crystal & space group & system & theory & remark & result & measured \\
\hline
ZnBeSi₂C₂S₂ & - & sheet & r2SCAN+D3(BJ) & doubtful & WF 4.12 eV & - \\
Al₄CuPt(110) & Cmme & thickness t = 8.9 Å & DFT-PBEsol & - & electronic DOS in a window of about ±0.2 eV centered on the Fermi energy 0.404 states/eV per atom & - \\
VMoN2 & P63/mmc & Co substituting for V, 1 in 8 & r2SCAN+rVV10 & - & electronic DOS in a window of about ±0.4 eV centered on the Fermi energy 0.341 states/eV per atom; spin polarization around the Fermi energy 7.67 %; total magnetic moment per cell 4.079 Bohr magnetons; largest on-site spin moment 2.251 Bohr magnetons & - \\
ZrS₂(010) & P2₁/c & thickness t = 6.3 Å & DFT-PBEsol & - & mean nearest-neighbour distance 2.415 Å; slab thickness between the outermost nuclei 4.994 Å; minimum nearest-neighbour distance 2.347 Å & - \\
AlB3N4 & P3m1 & (11-20) surface, 5.4 Å film & hybrid DFT (HSE06) & - & computed direct band gap 3.829 eV & - \\
Ga₂TeSe & P3̄m1 & sheet, 1 layer thick & PBE0@PBE & - & computed direct band gap 2.642 eV & GaTe0.5Se0.5 (alloy, monoclinic, C2/m): band gap 1.8 eV (nanostructure, photoluminescence) \\
In₂GaPAs₂(100) & I4̄m2 & thickness t = 6.3 Å & revPBE+D3 & - & electron affinity 4.38 eV & - \\
TaC & F-43m & (110) surface, 15.3 Å film & DFT-PBEsol & - & mean nearest-neighbour distance 2.049 Å; slab thickness between the outermost nuclei 13.68 Å; minimum nearest-neighbour distance 2.008 Å & - \\
WMoSe2S2 & P-6m2 & V substituting for W, 1 in 4 & rev-vdW-DF2 & - & substitutional energy -0.32 eV & - \\
TiZrSe₄ & P2/m & sheet, layer count 2 & DFT (LDA) & - & WF 5.63 eV & - \\
Bi₂Te₃ & R3̄m & sheet, layer count 2 & PBE+rVV10L & - & electron affinity 4.55 eV & Bi2Te3 (R-3m): electron affinity 5.2 eV \\
MoWSe₄ & C2/m & sheet, layer count 2 & PBE+D3(BJ) & - & VBM depth below vacuum 4.99 eV & - \\
ZnMgCd₂S₃Te & Pm & neutral Cd-site vacancy (V(Cd)) (next to 3 S and 1 Te), calculated in a cell of 32 atoms & PBEsol+D3(BJ) & doubtful: the moment doesn't fit the electron count, so bands are partly filled on this k-mesh & total magnetic moment per cell 0.968 Bohr magnetons; largest on-site spin moment 0.500 Bohr magnetons & - \\
BiBa₂Sb₂(001) & Immm & thickness t = 10.0 Å & DFT-PBEsol & - & WF 1.51 eV & - \\
HfZrS4 & P21/m & sheet, 2 layers & PBE+D3(BJ) & - & reciprocal of the direction-averaged inverse hole effective mass 0.263 m_0 & - \\
strontianite (SrCO₃) & - & (001) surface, thickness t = 12.7 Å & DFT (r2SCAN) & doubtful: it includes the strain energy of another functional's geometry & surface energy γ 0.66 J/m2 & - \\
AlGaIn₄As₅P & Cm & - & DFT-PBE & - & mean interatomic distance between arsenic and its 4 nearest neighbouring atoms 2.602 Å; mean interatomic distance between phosphorus and its 4 nearest neighbouring atoms 2.587 Å & - \\
CsHClF(010) & Ima2 & thickness t = 10.3 Å & optB86b-vdW & doubtful: it includes the strain energy of another functional's geometry & surface energy γ 0.23 J/m2 & - \\
Ti & Fm-3m & (110) surface, 14.3 Å film & WC & - & WF 2.67 eV & Ti (P63/mmc): work function 4.3 eV (typical literature value) \\
AuBr & P42/ncm & sheet, 4 layers & rev-vdW-DF2 & doubtful & reciprocal of the direction-averaged inverse hole effective mass 0.445 m_0 & - \\
Al₃Cu₂Ag & P2/m & - & PET-OMAD-S (machine-learned potential) & - & lowest optical phonon frequency at Γ (imaginary shown as negative) 92.40 cm⁻¹ & - \\
Mo₂S₂SeTe & P3m1 & Al at the Mo position (Al(Mo)) (site 4 of 4), sublattice concentration 1/12 & r2SCAN+rVV10 & - & a-axis lattice constant 3.322 Å; unit-cell parameter c 25.72 Å; average distance from the impurity site to the 6 nearest atoms 2.477 Å; volume change per atom 0.362 % & - \\
Cd3ZnSe4 & P-43m & - & Stillinger-Weber (force field) & - & volume per atom 26.4 Å^3/atom & - \\
TaSi2 & I4/mmm & (001) surface, 16.3 Å film & RPBE & - & surface energy γ 1.70 J/m2 & - \\
Ta₂AgLiO₆ & R3 & Nb at the Ta position (Nb(Ta)) (site 1 of 2), sublattice concentration 1/8 & DFT-PBEsol & - & a-axis lattice constant 5.342 Å; unit-cell parameter c 13.85 Å; average distance from the impurity site to the 6 nearest atoms 1.997 Å; volume change per atom -0.007 % & - \\
TiZrGe₂Si₂(100) & C2 & thickness t = 6.6 Å & DFT (LDA) & - & WF 4.37 eV & - \\
AgLaSb₂ & P4/nmm & neutral La-site vacancy (V(La)), calculated in a cell of 32 atoms & vdW-DF2 & - & electronic DOS in a window of about ±0.4 eV centered on the Fermi energy 0.470 states/eV per atom & - \\
ZnMgO₂(112̄0) & R3̄m & thickness t = 4.5 Å & DFT-PBEsol & - & electron affinity 4.07 eV & - \\
Co₂Ta & R3̄m & neutral Co-site vacancy (V(Co)) (site 2 of 2), Co-rich chemical potentials, 24 atoms per supercell, biaxial ε∥ = +1% in (111) & DFT-PBE & doubtful: it includes the strain energy of another functional's geometry & defect formation enthalpy ΔHf 2.07 eV & - \\
monoclinic CuF₂(010) & - & thickness t = 4.6 Å & DFT-PBEsol & doubtful & electronic DOS in a window of about ±0.2 eV centered on the Fermi energy 1.050 states/eV per atom & - \\
4H-SnS₂ & - & neutral S-site vacancy (V(S)) (site 1 of 2), 24-atom simulation cell, S-rich chemical potentials & SevenNet-l3i5+D3(BJ) (machine-learned potential) & - & defect formation enthalpy ΔHf 1.74 eV & - \\
NiCo₃Rh & Imm2 & - & DFT-PBE & - & electronic DOS in a window of about ±0.4 eV centered on the Fermi energy 1.206 states/eV per atom; spin polarization around the Fermi energy -42.04 %; largest on-site spin moment 1.745 Bohr magnetons & - \\